[DFT-r2SCAN] TaW₄MoAs₆ [P3m1], -1.6% strain applied along the [0001] axis: lattice constant a = 3.083 Å, lattice constant c = 25.88 Å, density = 11.40 g/cm³, mean distance to the nearest neighbour = 2.504 Å, shortest distance from W to its first shell of neighbours = 2.497 Å, longest distance from W to its first shell of neighbours = 2.522 Å
[HSE06+D3] Sb2Se2Te [R3m]: lattice constant a = 4.090 Å, lattice constant c = 29.56 Å, density = 6.156 g/cm³, mean distance to the nearest neighbour = 2.888 Å, shortest distance from Sb to its first shell of neighbours = 2.795 Å, longest distance from Sb to its first shell of neighbours = 2.998 Å [measured: a = 4.112, c = 29.495 Å (diffraction)]
[DFT-r2SCAN] α-tin(II) sulfide, ε_biax = +1.6% in the (001) plane: lattice constant a = 11.57 Å, lattice constant b = 4.022 Å, lattice constant c = 4.443 Å, density = 4.844 g/cm³, mean distance to the nearest neighbour = 2.623 Å, shortest distance from Sn to its first shell of neighbours = 2.623 Å [measured: SnS (Pnma): a = 11.201, b = 3.988, c = 4.332 Å (powder XRD, on the paper's own axes); unstrained SnS (herzenbergite, Pnma): density 5.197 g/cm³ (calculated from X-ray cell)]
[DFT-r2SCAN] Rh₆SnPb [C2/m], ordered variant in Cmmm: lattice constant a = 5.691 Å, lattice constant b = 7.615 Å, lattice constant c = 5.703 Å, density = 12.68 g/cm³, mean distance to the nearest neighbour = 2.763 Å